Computed values

1. TiAg3 [P63/mmc], +2% biaxial strain in the (0001) plane, other dimensions held: HSE06 calculated band gap Eg 0.0 eV
2. Cd5SSe3Te [R3m], +2.4% uniaxial strain along [11-20]: r²SCAN calculated band gap Eg 0.3 eV
3. Ag₃CuAl₂ [Pm]: LDA calculated band gap Eg 0.0 eV
4. CdY4Zn2Al [R-3m]: HISS calculated band gap Eg 0.0 eV
5. BrF5 [Cmc21], at 3 GPa: HSE06+D3(BJ) calculated band gap Eg 5.5 eV
6. K₅CuSbAs [R3m]: HSE06 calculated band gap Eg 1.3 eV
7. anatase-type TaNO, (001) biaxial strain, ε = +1.5%: TASK calculated band gap Eg 2.3 eV [expt.: unstrained TaNO (P21/c): band gap 2.37 eV (powder, optical)]
8. SrMgPtGe₂ [I-4m2], (001) biaxial strain, ε = +0.75%: HSE06 calculated band gap Eg 0.0 eV
9. Ga₃PAsSb [Cm], lattice fixed to that of Al₃PAsSb: GW (G₀W₀@HSE06) calculated band gap Eg 1.4 eV
10. Cs₄RbCuO₂Te [P4/mmm], +1.12% [110]/[001] shear strain: GW (G₀W₀@r2SCAN) calculated band gap Eg 1.7 eV
11. MgCdSi₂P₄ [I-4], (001) biaxial strain, ε = +1.2%: HSE06 calculated band gap Eg 2.0 eV
12. BaZrN₂ [P4/nmm]: HSE06 calculated band gap Eg 2.1 eV [expt.: band gap 1.97 eV (polycrystal, optical absorption edge)]
13. ZrAuGa [F-43m]: HSE06 calculated band gap Eg 0.9 eV
14. InAl₂AsPSb [C2]: HSE06 calculated band gap Eg 1.3 eV
15. KSeO2H [P21/m], on the lattice of KSeO2F: r²SCAN calculated band gap Eg 3.0 eV
16. RbNa₂BN₂ [I4/mmm]: HSE06 calculated band gap Eg 3.2 eV